Calculations on In3GaP3As (Pm) (-1.5% biaxial strain in the (001) plane) with r²SCAN yield a volume of 24 Å3/atom. With PET-OMAD-S (machine-learned potential), we obtain for VY2PO8 (I-4m2) a volume of 13 Å3/atom. Calculations on PtSrTe (I41md) with r²SCAN+SOC yield a volume of 27 Å3/atom. Calculations on AuZrBeLi (F-43m) with r²SCAN yield a volume of 15 Å3/atom. Calculations on Sn2Si3 (Imm2) (1.5 GPa) with r²SCAN yield a volume of 25 Å3/atom. With HSE06+D3(BJ), we obtain for C2I4S2 (P21/c) a volume of 29 Å3/atom. Calculations on LaBiSc2O6 (Imm2) with r²SCAN yield a volume of 13 Å3/atom. Calculations on PtRuO4 (Cmmm) with HSEsol yield a volume of 10 Å3/atom. With PET-OMat-S (machine-learned potential), we obtain for NiLiMg2 (P4/mmm) a volume of 16 Å3/atom. Calculations on BiNa2Cs (Pmmn) (6 GPa) with PBEsol yield a volume of 27 Å3/atom. With PET-OMat-S (machine-learned potential), we obtain for Ta2NbTiN4 (Pmm2) a volume of 11 Å3/atom. Calculations on YCsS2 (R-3m) with r²SCAN+rVV10 yield a volume of 29 Å3/atom. Calculations on MnSiO3 (R-3) with HSE06 yield a volume of 9 Å3/atom. As measured, MnSiO3 (P-1) has a volume of 11.60 Å³/atom (diffraction). Calculations on AlGa5N2P4 (P3m1) (under biaxial strain of -1.6% in the (11-20) plane) with r²SCAN yield a volume of 17 Å3/atom. Calculations on Sc2Se3 (C2/c) with PET-OMAD-S (machine-learned potential) yield a volume of 23 Å3/atom. Calculations on Na4Rb3CsSe2Te2 (I4mm) with LDA yield a volume of 32 Å3/atom.